- PbPtS3 (space group Pnma): r²SCAN+rVV10 E_f -0.5 eV/atom
- RhZn3Sb3 (space group P21/m): r²SCAN+rVV10 E_f -0.2 eV/atom
- Ge₂WO₇ (space group No. 14): r²SCAN+rVV10 E_f -2.0 eV/atom
- InAlO₃ (space group No. 159), NSP calculation: r²SCAN+U E_f -2.6 eV/atom
- NdFeTe3 (space group Cmcm): r²SCAN+rVV10 E_f -0.7 eV/atom
- BaSeO₂(SO₄) (space group No. 4): DFT-r2SCAN E_f -1.8 eV/atom
- Ba₃Ru₂O₉ (space group No. 167): DFT-r2SCAN E_f -2.0 eV/atom
- Cu₄GeO₄ (space group No. 86): DFT-r2SCAN E_f -0.9 eV/atom
- AgScMoO₅ (space group No. 139): DFT-r2SCAN E_f -2.1 eV/atom
- Zn₂N (space group No. 164): DFT-r2SCAN E_f 0.1 eV/atom
- Fe2Ga2Ge3 (space group P-4m2): DFT-r2SCAN E_f 0.0 eV/atom
- Sb2Se3 (space group C2/m): r²SCAN+rVV10 E_f -0.3 eV/atom [experimental value: Sb2Se3 (Pnma): formation enthalpy = -127.9 kJ/mol (powder, 298.15 K, direct-synthesis block calorimetry)]